Calculated properties

CoGe2 [Cmce]; HSE06; cell volume per atom 14 Å3/atom
tetragonal Nb5Mo4Fe [P4/mmm]; SevenNet-l3i5 (machine-learned potential); cell volume per atom 17 Å3/atom
KGdTe2 [R-3m], +1.5% uniaxial strain along [1-100], other dimensions held; PBEsol; largest atomic spin magnetic moment 6.953 μ_B; E(ε) − E(0) 1.327 meV/atom; σ_uniaxial (tensile > 0) 0.802 GPa
scheelite-type barium molybdate(VI), -1.5% biaxial strain in the (001) plane; PBEsol; E(ε) − E(0) 2.703 meV/atom; mean biaxial stress (tension positive) -1.685 GPa
hexagonal ordered Li3As0.5Sb0.5 [P-6m2]; HSEsol; cell volume per atom 17 Å3/atom
triclinic C18H4F4N4O4 [P-1]; MS1 (remark: doubtful: it includes the strain energy of another functional's geometry); E_f -0.3 eV atom⁻¹
tetragonal MgTlAlTe4 [I-4]; PBEsol; cell volume per atom 33 Å3/atom
orthorhombic Sc4AsTe3 [Cmmm]; PET-OMAD-S (machine-learned potential) (remark: without LO-TO splitting); highest-frequency Γ mode without LO–TO splitting 251 cm^-1
monoclinic Cs3Tl2GaO6 [C2/m]; r²SCAN (remark: doubtful); mh* (harmonic average over directions) 1.807 m_e
orthorhombic ordered In0.5Ga0.5P0.5As0.5 [Pmm2], -1.6% biaxial strain in the (001) plane; PET-OMAD-S (machine-learned potential); E(ε) − E(0) 3.504 meV/atom; mean biaxial stress (tension positive) -1.490 GPa
orthorhombic CuCd2ScTe4 [Aem2]; HSE06; calculated energy gap 1.9 eV
monoclinic nickel(II) pyrovanadate [C2/c]; SOGGA (remark: not the ground state); largest atomic spin magnetic moment 1.508 μ_B
rhombohedral mercury(II) sulfide [R3m]; r²SCAN; cell volume per atom 26 Å3/atom [experimental value: HgS (F-43m): volume = 25.05 Å³/atom (diffraction)]
TaMnPd6 [P-6m2]; PET-OMat-S (machine-learned potential); cell volume per atom 15 Å3/atom
LaSF [P4/nmm], -0.5% biaxial strain in the (001) plane; PBEsol; out-of-plane strain normal to (001) 0.524 %
orthorhombic ordered TiSi0.5Ge0.5 [Pmmm]; PET-OMAD-S (machine-learned potential); cell volume per atom 15 Å3/atom
NbS [P-6m2], -1% biaxial strain in the (10-10) plane; r²SCAN; calculated energy gap 0.0 eV
monoclinic C5FeO5 [C2/c], +1.2% biaxial strain in the (100) plane; rVV10; E(ε) − E(0) 0.270 meV/atom; mean biaxial stress (tension positive) 0.223 GPa
orthorhombic chromium thiochloride [Pmmn], -0.5% biaxial strain in the (001) plane; LDA; largest atomic spin magnetic moment 2.706 μ_B; MCA energy (positive for easy-axis anisotropy) -0.016 meV/atom; MCA energy density (+ easy axis, − easy plane) -0.130 MJ/m³; orbital magnetic moment μL of the most magnetic species -0.029 μ_B
tetragonal Al3Mo2Cu [P4/mmm], -1% biaxial strain in the (001) plane; HSE06; cell volume per atom 15 Å3/atom
orthorhombic CClN [Pmmn]; PET-OMat-S+D3(BJ) (machine-learned potential); cell volume per atom 20 Å3/atom [experimental value: volume = 21.63 Å³/atom (diffraction)]
rhombohedral ordered PbSe0.6Te0.4 [R-3m]; r²SCAN; cell volume per atom 32 Å3/atom
orthorhombic K2HfHF5 [Amm2], at 8 GPa; HSE06+BSE; binding energy of the lowest Q = 0 exciton 1.916 eV; optical gap (lowest bright exciton) 5.183 eV; onset of the high-absorption region (α ≥ 10/μm) 5.000 eV; reflectance at 589 nm 7.000 %; n(589 nm) 1.720
tetragonal KAlSiO4 [I-4], -0.5% biaxial strain in the (001) plane; HSE06; calculated energy gap 6.4 eV